Simulation summary

1. GaAlNP (P3m1, trigonal), -3% [112̄0] uniaxial strain, lateral dimensions fixed: MACE-MPA-0+D3(BJ) (machine-learned potential) (remark: without LO-TO splitting) maximum zone-center phonon frequency (no LO-TO splitting) 622 cm⁻¹
2. L12 Mg₃Sn: GGA-PBEsol (remark: without LO-TO splitting) maximum zone-center phonon frequency (no LO-TO splitting) 243 cm⁻¹
3. ordered Sc₀.₅In₀.₅N (R3̄m, rhombohedral), at 4 GPa: PET-MAD-S 1.6+D3(BJ) (machine-learned potential) (remark: without LO-TO splitting) maximum zone-center phonon frequency (no LO-TO splitting) 633 cm⁻¹
4. Pb₃Cd₃STe₅ (Pmmm, orthorhombic): SevenNet-0 (machine-learned potential) (remark: without LO-TO splitting) maximum zone-center phonon frequency (no LO-TO splitting) 116 cm⁻¹
5. SnSi₁₁ (tin silicide) (P4̄m2, tetragonal): GFN1-xTB (tight binding) (remark: without LO-TO splitting) maximum zone-center phonon frequency (no LO-TO splitting) 459 cm⁻¹
6. bulk Janus 3R-MoSSe: PBE+D3(BJ) (remark: without LO-TO splitting) maximum zone-center phonon frequency (no LO-TO splitting) 437 cm⁻¹ [lab value: MoSSe (P3m1): highest zone-centre phonon 442 cm⁻¹ (film, 1 layer, 10 K, Raman)]
7. AlPO₄ (I4̄, tetragonal), -1.2% [110] uniaxial strain: AM05 (remark: without LO-TO splitting) maximum zone-center phonon frequency (no LO-TO splitting) 1056 cm⁻¹
8. La₂PbHfO₆ (lanthanum lead hafnium oxide) (R3̄, rhombohedral): PBE+U (remark: without LO-TO splitting) maximum zone-center phonon frequency (no LO-TO splitting) 628 cm⁻¹
9. Li₃VTe₃S (R3m, rhombohedral): GGA-PBEsol (remark: without LO-TO splitting) maximum zone-center phonon frequency (no LO-TO splitting) 489 cm⁻¹
10. Mn-Zn compound MnZn (Pm3̄m, cubic): r²SCAN (remark: doubtful; without LO-TO splitting) maximum zone-center phonon frequency (no LO-TO splitting) 216 cm⁻¹
11. HgPbO₃ (mercury lead oxide) (Cmcm, orthorhombic): SevenNet-0 (machine-learned potential) (remark: without LO-TO splitting) maximum zone-center phonon frequency (no LO-TO splitting) 475 cm⁻¹
12. L12 TaIr₃, +1.5% isotropic strain within the (001) plane: vdW-DF-C09 (remark: without LO-TO splitting) maximum zone-center phonon frequency (no LO-TO splitting) 178 cm⁻¹
13. MgZrOs₂C₄ (magnesium zirconium osmium carbide) (P4mm, tetragonal): PET-OMAD-S (machine-learned potential) (remark: without LO-TO splitting) maximum zone-center phonon frequency (no LO-TO splitting) 1202 cm⁻¹
14. BiSbSeTe₂, freestanding sheet, +1.5% equibiaxial in-plane strain: GGA-PBEsol (remark: without LO-TO splitting) maximum zone-center phonon frequency (no LO-TO splitting) 172 cm⁻¹
15. wurtzite AlSb (P63mc), +1.5% shear strain between [11-20] and [0001]: GGA-PBE (remark: without LO-TO splitting) maximum zone-center phonon frequency (no LO-TO splitting) 311 cm⁻¹ [lab value: unstrained AlSb (F-43m): highest zone-centre phonon 319 cm⁻¹ (infrared reststrahlen reflectivity)]
16. Sb₂Te₃ (R3̄m, rhombohedral), -1.5% [112̄0] uniaxial strain: PET-OMAD-S+D3(BJ) (machine-learned potential) (remark: without LO-TO splitting) maximum zone-center phonon frequency (no LO-TO splitting) 165 cm⁻¹ [lab value: unstrained Sb2Te3 (rhombohedral layered tetradymite type, R-3m): highest zone-centre phonon 165.3 cm⁻¹ (single crystal, 300 K, Raman spectroscopy)]
17. beta-GaS (P6₃/mmc, hexagonal), -0.75% isotropic strain within the (0001) plane: DFT-LDA (remark: without LO-TO splitting) maximum zone-center phonon frequency (no LO-TO splitting) 374 cm⁻¹ [lab value: unstrained GaS (layered hexagonal, P63/mmc): highest zone-centre phonon 359 cm⁻¹ (Raman spectroscopy)]
18. GaIn₂NAs₂ (I4̄m2, tetragonal): PBE+D4 (remark: without LO-TO splitting) maximum zone-center phonon frequency (no LO-TO splitting) 408 cm⁻¹
19. LaLuAl₂O₆ (lanthanum lutetium aluminum oxide) (P4/mmm, tetragonal): SevenNet-l3i5 (machine-learned potential) (remark: without LO-TO splitting) maximum zone-center phonon frequency (no LO-TO splitting) 822 cm⁻¹
20. Ga₇AlAs₆Sb₂ (Pm, monoclinic): GFN1-xTB (tight binding) (remark: without LO-TO splitting) maximum zone-center phonon frequency (no LO-TO splitting) 347 cm⁻¹
21. ordered Si₀.₅Ge₀.₅ (P6̄m2, hexagonal), +1.6% [112̄0] uniaxial strain, lateral dimensions fixed: GGA-PBE (remark: without LO-TO splitting) maximum zone-center phonon frequency (no LO-TO splitting) 460 cm⁻¹ [lab value: Si0.5Ge0.5 (diamond-type random alloy, Fd-3m): highest zone-centre phonon 490 cm⁻¹ (film, 300 K, Raman scattering)]
22. pyrite-type CdS₂: GGA-PBE (remark: without LO-TO splitting) maximum zone-center phonon frequency (no LO-TO splitting) 477 cm⁻¹
23. AsPS₄ (I4̄, tetragonal): GGA-PBE (remark: without LO-TO splitting) maximum zone-center phonon frequency (no LO-TO splitting) 492 cm⁻¹
24. AlBNP (P6̄m2, hexagonal): r²SCAN+D3(BJ)+SOC (remark: without LO-TO splitting) maximum zone-center phonon frequency (no LO-TO splitting) 1046 cm⁻¹
25. Ta3NbS8, sheet, +1% biaxial strain in its plane: PET-MAD-S 1.6 (machine-learned potential) (remark: without LO-TO splitting) maximum zone-center phonon frequency (no LO-TO splitting) 361 cm⁻¹
26. LiAgClBr (P4/mmm, tetragonal), -2.4% isotropic strain within the (100) plane: GGA-PBE (remark: without LO-TO splitting) maximum zone-center phonon frequency (no LO-TO splitting) 171 cm⁻¹
27. GaCN₂ (P6₃/mmc, hexagonal): PET-OMAD-S (machine-learned potential) (remark: without LO-TO splitting) maximum zone-center phonon frequency (no LO-TO splitting) 1938 cm⁻¹
28. rock-salt LaAs (Fm3̄m, cubic): PET-MAD-S 1.6 (machine-learned potential) (remark: without LO-TO splitting) maximum zone-center phonon frequency (no LO-TO splitting) 135 cm⁻¹
29. Fe-Co-Mn compound Fe₂CoMn (R3m, rhombohedral): PET-OMat-S (machine-learned potential) (remark: without LO-TO splitting) maximum zone-center phonon frequency (no LO-TO splitting) 265 cm⁻¹
30. ordered Mg₀.₈Zn₀.₂O (Immm, orthorhombic): GGA-PBE (remark: doubtful; without LO-TO splitting) maximum zone-center phonon frequency (no LO-TO splitting) 602 cm⁻¹
31. SnGeSi₄ (P3m1, trigonal), +0.75% [11̄00] uniaxial strain: GFN1-xTB (tight binding) (remark: without LO-TO splitting) maximum zone-center phonon frequency (no LO-TO splitting) 423 cm⁻¹
32. LaBiAl₂O₆ (lanthanum bismuth aluminum oxide) (I4̄2m, tetragonal): MACE-MPA-0 (machine-learned potential) (remark: without LO-TO splitting) maximum zone-center phonon frequency (no LO-TO splitting) 711 cm⁻¹